Calculated properties

Q: What does DFT-PBEsol give for tungsten (W) [Im3̄m]?
A: The volume is 15.7 Å³/atom.
Experimentally, it has a volume of 15.85 Å³/atom (298 K, diffraction).

Task: estimate the PBE+D3(BJ) result for InVS2Se2 [Cm] (+0.75% uniaxial strain along [001]).
Answer: volume 21.9 Å³/atom

Q: What does PET-MAD-S 1.6+D3(BJ) (machine-learned potential) give for cotunnite-type barium chloride?
A: The volume is 29.1 Å³/atom.
In experiments on it, the volume is 29.24 Å³/atom (diffraction).

Q: What does PET-MAD-S 1.6 (machine-learned potential) give for Ge₂SiN₄ [Cc] (under biaxial strain of +3% in the (100) plane)?
A: The volume is 11.1 Å³/atom.

Task: estimate the PET-OMAD-S (machine-learned potential) result for TiSnPb₂O₆ [P4/mmm] (at 3 GPa).
Answer: volume 12.6 Å³/atom

Q: What does DFT-PBE give for PdRuGe₂ [P2₁] (under biaxial strain of -2.4% in the (001) plane)?
A: The volume is 15.0 Å³/atom.

Q: What does DFT-PBE give for MnVSi₃ [Cmcm]?
A: The volume is 13.7 Å³/atom.

Q: What does MACE-MPA-0 (machine-learned potential) give for Sr2MgB2O6 [C2/m] (+0.75% biaxial strain in the (010) plane)?
A: The volume is 11.9 Å³/atom.
Measurements on unstrained Sr2MgB2O6 (C2/m) find a volume of 11.35 Å³/atom (113 K, diffraction).

Task: estimate the DFT (LDA) result for ZrO2 [P42/nmc].
Answer: volume 10.7 Å³/atom
In the lab, it shows a volume of 11.16 Å³/atom (diffraction).

Task: estimate the DFT-PBEsol result for In₃Ag₂ [C2/m].
Answer: volume 21.1 Å³/atom

Q: What does PET-OMAD-S (machine-learned potential) give for Ga₆P₅As [P3m1]?
A: The volume is 20.5 Å³/atom.

Q: What does DFT-PBE give for In₄Sb₃Bi [P4̄m2]?
A: The volume is 37.5 Å³/atom.